Ta₇Co in Im3̄m, No. 229 / PET-OMat-S (machine-learned potential) / volume 17.3 Å³ per atom
CaTlO₆I in P312, No. 149 / HSE / bulk modulus 92 GPa
CuGa₄MnSe₈ in R3m, No. 160 / PET-OMat-S (machine-learned potential) / energy of formation -0.44 eV per atom
LaCoAs in I4₁md, No. 109, on the lattice of LaPtAs / GGA-PBEsol / transverse speed of sound in a polycrystal 2.068 km/s / elastic Debye temperature 244.2 K
Ba3LaCu4 in P4/mmm / r²SCAN / energy of formation 0.03 eV per atom
Y₂Ni₂Ga₃ in C2/m, No. 12, +4.5% shear strain between [010] and [001] / MS-PBEl / density of states within about 0.2 eV of the Fermi level 0.687 states/eV per atom
Ti₃Mo₅ in P4/mmm, No. 123, -1.2% biaxial strain in the (110) plane / EAM (force field) / energy relative to the unstrained cell 5.232 meV/atom / mean in-plane stress, positive in tension -4.435 GPa
Sb₂STe₂ in P2/m, No. 10 / PBEsol+D3 (remark: doubtful: the gap is so narrow that the bands may be crossed or inverted) / calculated band gap 0.14 eV
B₂S₂O₉ in C2, No. 5, +1% biaxial strain in the (001) plane / r²SCAN+D3(BJ) / mean electron mass 0.64 electron masses
Co₃Pd₂Fe₃ in P3m1, No. 156 / HSE / calculated band gap 0.00 eV
4H-Ge in P63/mmc, +1.5% shear strain between [11-20] and [1-100] / r²SCANh / onset of strong absorption (10 per μm) 2.159 eV / extinction coefficient at 589 nm 0.408 / refractive index at 193 nm 1.295 / extinction coefficient at 193 nm 2.968 [observed: unstrained Ge (diamond, Fd-3m): refractive index = 4 (298 K)]
Co3Cu3Sn2 in Amm2 / GGA-PBEsol (remark: doubtful) / net moment 0.22 μB per atom
GaAlAs₂ in C2/m, No. 12 / HSE / calculated band gap 0.80 eV
Co3NiAl2 in Cm / AM05 / net moment 0.38 μB per atom
Rb₃K₂LiBi₂ in R3̄m, No. 166 / PET-OMat-S+D3(BJ) (machine-learned potential) / energy of formation -0.38 eV per atom
SrTa7O9 in P4/mmm / DFT-LDA (remark: doubtful: it includes the strain energy of another functional's geometry) / energy of formation -2.65 eV per atom
BaCoZnAl in R3m, +4.5% biaxial strain in the (11-20) plane, other dimensions held / DFT-LDA / calculated band gap 0.00 eV
CrB-type MoB, -0.8% uniaxial strain along [010] / PET-MAD-S 1.6 (machine-learned potential) / volume 10.3 Å³ per atom [observed: unstrained MoB (I41/amd): volume = 10.23 Å³/atom (diffraction)]
stannite Cu₂CoGeSe₄ / GGA-PBEsol (remark: not the ground state) / volume 20.6 Å³ per atom
orthorhombic GeS / r²SCAN+rVV10 / density 4.125 g/cm³ / mean distance to the nearest neighbour 2.423 Å / lattice constant a 10.59 Å / lattice constant b 3.600 Å / lattice constant c 4.421 Å / shortest distance from Ge to another atom 2.423 Å [observed: density = 4.2 g/cm³ (orthorhombic, B16 type), a = 10.47, b = 3.64, c = 4.3 Å (295 K, on the paper's own axes)]
HfZrNb2N4 in P3m1 / HSE06+D3(BJ) / calculated band gap 0.00 eV
LuSiO in R3̄m, No. 166, +2.25% shear strain between [11-20] and [1-100] / HSE / mean electron mass 0.26 electron masses
ZrV₂N in P4/nmm, No. 129 / GGA-PBEsol / elastic constant C33 366.3 GPa / elastic constant C44 32.26 GPa / Poisson's ratio (Hill average) 0.350
KLaO₂ in P6₃/mmc, No. 194, at 10 GPa / HSE / lattice constant a 3.600 Å / lattice constant c 11.87 Å / density 5.236 g/cm³ / mean distance to the nearest neighbour 2.480 Å / mean distance from the La site to its 6 nearest neighbours 2.396 Å [observed: KLaO2 (α-NaFeO2 type, R-3m) at ambient pressure: density = 4.68 g/cm³ (powder, directly measured, not X-ray density)]
Pb₃GeSe₄ in I4/mmm, No. 139, on the lattice of Pb3SnSe4 / GW (G0W0@r²SCAN) / onset of strong absorption (10 per μm) 1.675 eV / reflectance at 589 nm 50.54 % / refractive index at 589 nm 5.553 / extinction coefficient at 589 nm 1.404 / refractive index at 193 nm 0.715 / extinction coefficient at 193 nm 1.582
Cs₂MoF₅ in P4/mmm, No. 123 / GGA-PBEsol / volume 22.2 Å³ per atom
InB₂As₃ in P6₃/m, No. 176 / HSE / calculated band gap 0.00 eV
Ti₂RuNiBi₂ in I4̄2d, No. 122 / HSE / density 9.806 g/cm³ / mean distance to the nearest neighbour 2.593 Å / lattice constant a 6.117 Å / lattice constant c 12.19 Å / mean distance from the Bi site to its 10 nearest neighbours 2.893 Å
LiC₂O₂ in C2/m, No. 12 / MACE-MPA-0 (machine-learned potential) / volume 11.7 Å³ per atom
CrFe2Rh in I4/mmm / r²SCAN (remark: doubtful) / lowest optical phonon at the zone centre (negative if imaginary) 148.6 cm⁻¹
C4H4TlI3N2 in P-1 / N12 / calculated band gap 1.83 eV
V2CrFe in Fm-3m / HSE / Poisson's ratio (Hill average) 0.269 / longitudinal speed of sound in a polycrystal 7.750 km/s / transverse speed of sound in a polycrystal 4.359 km/s / elastic Debye temperature 637.8 K